1. PbF2 (P-62m, No. 189): r²SCAN+rVV10 density ρ 8.90 g cm⁻³, energy above the lowest-energy combination of other phases 15 meV atom⁻¹, cohesive energy per atom 4.20 eV atom⁻¹ [experiment: PbF2 (phase not stated): density = 8.24 g/cm³ (298 K), cohesive energy = 3.51 eV per atom (heats of formation)]
2. CuU3O10 (P-1, No. 2): r2SCAN average volume per atom 14.7 Å^3/atom
3. LaPO4 (P6_222, No. 180): PBEsol, at 300 K with vibrations PBEsol volume at 300 K including vibrational effects 16.16 Å^3/atom [experiment: LaPO4 (P21/c): volume = 12.79 Å³/atom (diffraction)]
4. LiBaTaSe4 (I-4, No. 82): r2SCAN high-frequency dielectric constant ε_∞ (r2SCAN) 5.08
5. Ni11Fe4S16 (P3m1, No. 156): r2SCAN net magnetic moment μ 0.38 μB/atom
6. TlCdO2Cl (C2/m): HSE06 net magnetic moment μ 0.00 μB/atom
7. LiVSi2O6 clinopyroxene (C2/c, No. 15): r²SCAN+U computed energy gap E_g of the framework with all Li atoms removed 1.03 eV
8. HgSe (P63/mmc): PBE formation energy from the elements 0.01 eV atom⁻¹ [experiment: HgSe (F-43m): formation enthalpy = -10.35 kcal/mol, or -0.2244 eV/atom (298 K)]
9. CaHfO3 (Cmcm): HSE06 computed E_gap 4.70 eV
10. K2MnI6 (P2_1/c, No. 14): PBE formation energy from the elements -0.81 eV atom⁻¹
11. LiCd4As3 (Imm2, No. 44): r2SCAN density ρ 5.79 g cm⁻³, energy above the lowest-energy combination of other phases 103 meV atom⁻¹, cohesive energy per atom 2.04 eV atom⁻¹, density of states at the Fermi level 0.02 per eV per atom
12. CsCuMnF6 (P-1): r²SCAN+U density ρ 4.32 g cm⁻³, energy above the lowest-energy combination of other phases -9 meV atom⁻¹
13. Cs4Co3O8 (P-4, No. 81): r²SCAN+U (remark: the magnetic order is undecided) largest local moment 2.86 Bohr magnetons, volume magnetization μ_0M 0.00 T, energy advantage of parallel spin alignment over the best alternative arrangement -309 meV per magnetic atom
14. Sc3Ni9In4 (Pm-3m, No. 221): r2SCAN net magnetic moment μ 0.00 μB/atom
15. N3I (P21/m): r2SCAN computed E_gap 2.12 eV
16. V2Se (P4/nmm): r2SCAN (remark: the magnetic order is undecided) net magnetic moment μ 0.00 μB/atom